First-principles data

Compound & Symmetry & System & Method & Result & observed \\
\hline
BaSnTeO6 & P-6c2 & on the lattice of BaGeTeO6 & GW (G0W0@HSE06) & computed minimum direct band gap 6.630 eV & - \\
low-pressure Mg3BN3 & - & +1.5% biaxial strain in the (0001) plane & hybrid DFT (HSE06) & computed minimum direct band gap 2.415 eV; elastic strain energy 3.761 meV atom⁻¹; avg. in-plane stress (+ = tension) 3.150 GPa & - \\
ordered PbSe0.5S0.25Te0.25 & Cmmm & - & hybrid DFT (HSE06) & computed minimum direct band gap 0.742 eV & - \\
NaGaGeO4 & I-4 & - & hybrid DFT (HSE06) & computed minimum direct band gap 5.399 eV & - \\
ordered Ba0.25Sr0.5Ca0.25O & Cmmm & -0.8% biaxial strain in the (001) plane & DFT (PBEsol) & computed minimum direct band gap 2.742 eV & - \\
SnPb3F4Br4 & Cm & +0.8% uniaxial strain along [010] & rev-vdW-DF2 & computed minimum direct band gap 2.490 eV & - \\
ordered Sc0.5In0.5N & R-3m & - & MVS & computed minimum direct band gap 3.311 eV & - \\
chalcopyrite CuAlS2 & - & at 8 GPa & SCAN+rVV10 & computed minimum direct band gap 2.170 eV & CuAlS2 (I-42d): band gap 3.55 eV (as the free exciton's energy, at 10 or 77 K, by photoluminescence, on a single crystal) \\